DFT results

Crystal & Space group & System & Method & Calculated energy gap [eV] & experimental value \\
\hline
SbB3N4 & #115 & - & optB86b-vdW & 0.00 & - \\
tin silicide (SnSi3) & #59 & - & SCAN0 & 1.55 & - \\
K2SCl6 & #225 & - & LDA & 1.70 & - \\
hafnium(IV) nitride & #12 & (001) plane strained biaxially by -2.25%, remaining dimensions unchanged & HSE06 & 1.72 & unstrained Hf3N4 (cubic Th3P4 type, I-43d): band gap 1.8 eV (nearly direct; spectroscopy combined with theory, soft X-ray spectroscopy) \\
Si6CSn2Ge3 & C2 & -0.8% biaxial strain in the (001) plane & PBEsol & 0.00 & - \\
V2WTa2 & R-3m & on the lattice of V2WMo2 & SCAN & 0.00 & - \\
aluminum sulfide & #9 & - & DD-RSH-CAM & 4.34 & Al2S3 (P61): band gap 4.1 eV \\
lanthanum iridium boride (LaIr3B2) & #191 & - & LDA (VWN) & 0.00 & band gap 0 eV (a metal, no gap) \\
Sr5Se2S2Te & Cm & - & WC & 2.05 & - \\
Rb2SeBr4 & #139 & +2% equibiaxial strain in (110) & evGW0@r²SCAN & 4.50 & - \\
Ca2LaNbO6 & R3 & -2% biaxial strain in the (0001) plane & HSE06 & 5.30 & - \\
BaSrB2Se5 & P1 & on the lattice of BaSrB2S5 & HSE06 & 2.50 & - \\